ordered ZnSe$_{0.25}$Te$_{0.25}$S$_{0.5}$ (space group #8) / PET-OMat-S (machine-learned potential) / volume: 23.3 Å³/atom
SnPbSi$_6$C$_4$Ge$_4$ (space group #38) / GFN1-xTB (tight binding) / volume: 17.1 Å³/atom
HgPb$_2$Br$_4$ (space group #12) / r2SCAN+rVV10 / volume: 36.1 Å³/atom
CsTiSe$_2$ (space group #15) / r2SCAN / volume: 36.0 Å³/atom
BaSrTiSnO6 (space group F-43m) / PBEsol / volume: 12.9 Å³/atom
AlBNP (space group P3m1) / PBEsol / volume: 11.4 Å³/atom
BaCa$_2$MgSi$_2$O$_8$ (space group #147) / MACE-MPA-0 (machine-learned potential) / volume: 12.8 Å³/atom [experiment: volume 12.38 Å³/atom (diffraction)]
Sr$_2$RuCuZn$_6$ (space group #12) / PBEsol / volume: 20.1 Å³/atom
Ag$_4$GeSb$_3$ (space group #221) / PET-OMat-S (machine-learned potential) / volume: 23.4 Å³/atom
zinc(II) selenide (space group #5) / rev-vdW-DF2 / volume: 20.9 Å³/atom [experiment: ZnSe (F-43m): volume 22.76 Å³/atom (diffraction)]
K3Ag3Sb2 (space group R-3m) / SevenNet-0+D3(BJ) (machine-learned potential) / volume: 29.5 Å³/atom
Ti2NbCN2 (space group I4mm) / PET-OMat-S (machine-learned potential) / volume: 10.4 Å³/atom
WVS4 (space group Cm) / r2SCAN+D3(BJ) / volume: 17.4 Å³/atom
Co$_3$Ni$_3$Cu (space group #176) / r2SCAN / volume: 10.8 Å³/atom
Pb2RuBiO6 (space group P21/c) / PBEsol (remark: not the ground state) / volume: 14.2 Å³/atom
bcc metallic lithium / PBEsol / volume: 20.5 Å³/atom [experiment: volume 21.05 Å³/atom (20 K, diffraction)]